MnBaSO (P2_1/m); r2SCAN+rVV10; largest local spin magnetic moment μ_spin 3.858 μ_B
PtNiF6 (R-3), +1.5% biaxial strain in the (10-10) plane; DFT (PBEsol); largest local spin magnetic moment μ_spin 1.611 μ_B; strain-induced change in total energy 1.587 meV per atom; mean in-plane stress σ∥ (positive = tensile) 1.419 GPa
ReLi2Cl6 (R-3); rVV10; largest local spin magnetic moment μ_spin 2.012 μ_B
CoFe (Amm2); AM05 (remark: doubtful: the cells may be in different spin or electronic states, so their differences needn't come from the stated change); largest local spin magnetic moment μ_spin 0.001 μ_B; vs measured: CoFe (ordered CsCl type, Pm-3m): ordered moment 3.05 μB (for Fe, approximate)
CdI2-type vanadium diiodide; r2SCAN+D3(BJ)+SOC; largest local spin magnetic moment μ_spin 2.691 μ_B; maximum absolute m_orb over all atomic sites 0.012 μ_B
MoFr2OBr5 (I4mm), on the lattice of Fr2MoOCl5; TPSS; largest local spin magnetic moment μ_spin 0.824 μ_B
PVO4 (I4_1/amd); PBEsol+SOC; largest local spin magnetic moment μ_spin 1.896 μ_B; maximum absolute m_orb over all atomic sites 0.063 μ_B; vs measured: PVO4 (Cmcm): ordered moment 0.8 μB (for V, at 2 K, by neutron diffraction, on a powder)
Au2MnGeS4 (I-4), on the lattice of Ag2MnGeS4; HISS; largest local spin magnetic moment μ_spin 4.541 μ_B
Ti4N (Pm-3m), on the lattice of Zr4N; r2SCAN+SOC; largest local spin magnetic moment μ_spin 0.991 μ_B; maximum absolute m_orb over all atomic sites 0.018 μ_B
Ba2Er2O5 (C2/m), +0.75% biaxial strain in the (010) plane; DFT (PBEsol); largest local spin magnetic moment μ_spin 2.861 μ_B; strain-induced change in total energy 0.654 meV per atom; mean in-plane stress σ∥ (positive = tensile) 0.828 GPa
Na3Eu2BiS6 (C2/m); HSE12s; largest local spin magnetic moment μ_spin 5.940 μ_B
rutile vanadium dioxide, at 10 GPa; hybrid DFT (HSE06); largest local spin magnetic moment μ_spin 0.881 μ_B